We ran DFT-PBE on CuTlO$_{2}$ (R$\bar{3}$m, No. 166) and found that its atomic volume is 13 Å3/atom.

When CuCo2O4 (Fd-3m) is calculated with PET-OMat-S (machine-learned potential), the atomic volume is 10 Å3/atom.

When Zn$_{4}$ZrSb$_{2}$As$_{2}$ (P4/mmm, No. 123) is calculated with MACE-MPA-0 (machine-learned potential), the atomic volume is 23 Å3/atom.

Experimentally, unstrained Cu2O (Pn-3m) has a volume of 12.97 Å³/atom (diffraction). We ran DFT-PBEsol on Cu$_{2}$O (Pn$\bar{3}$m, No. 224) (+1.2% isotropic strain within the (111) plane) and found that its atomic volume is 13 Å3/atom.

When Pb4Hg4S7Se (Cm) is calculated with PET-OMat-S (machine-learned potential), the atomic volume is 31 Å3/atom.

As measured, Cs (Im-3m) has a volume of 111.66 Å³/atom (78 K, diffraction). When bcc Cs is calculated with DFT-PBE, the atomic volume is 117 Å3/atom.

Experiment gives LiBr (Fm-3m) at ambient pressure a volume of 20.81 Å³/atom (diffraction). When rock-salt LiBr (Fm-3m) (at 20 GPa) is calculated with PET-OMAD-S (machine-learned potential), the atomic volume is 14 Å3/atom.

When ordered Si$_{2.5}$Ge$_{0.5}$C$_{2}$ (R3m, No. 160) is calculated with DFT-PBEsol, the atomic volume is 12 Å3/atom.

When Fe$_{2}$CoNi (P4/mmm, No. 123) is calculated with EAM (force field), the atomic volume is 11 Å3/atom.

When AuGaSe$_{2}$ (P$\bar{3}$m1, No. 164) is calculated with DFT-PBEsol, the atomic volume is 20 Å3/atom.

We ran DFT (LDA) on TaW$_{2}$N$_{3}$ (P$\bar{6}$m2, No. 187) (+1% isotropic strain within the (0001) plane) and found that its atomic volume is 10 Å3/atom.

We ran DFT-PBEsol on VNb$_{2}$CN$_{2}$ (P$\bar{6}$m2, No. 187) and found that its atomic volume is 10 Å3/atom.

When Ga$_{3}$TeSe$_{2}$ (Cm, No. 8) is calculated with MACE-MPA-0+D3(BJ) (machine-learned potential), the atomic volume is 26 Å3/atom.

When SnO2 (P42/mnm) is measured, the volume is 11.97 Å³/atom (diffraction). When anatase-type SnO$_{2}$ (I4$_{1}$/amd, No. 141) is calculated with PET-MAD-S 1.6+D3(BJ) (machine-learned potential), the atomic volume is 14 Å3/atom.

When SnSi2O6 (C2) is calculated with rVV10, the atomic volume is 14 Å3/atom.

We ran DFT-PBE on CdSn$_{2}$O$_{5}$ (Cmcm, No. 63) and found that its atomic volume is 15 Å3/atom.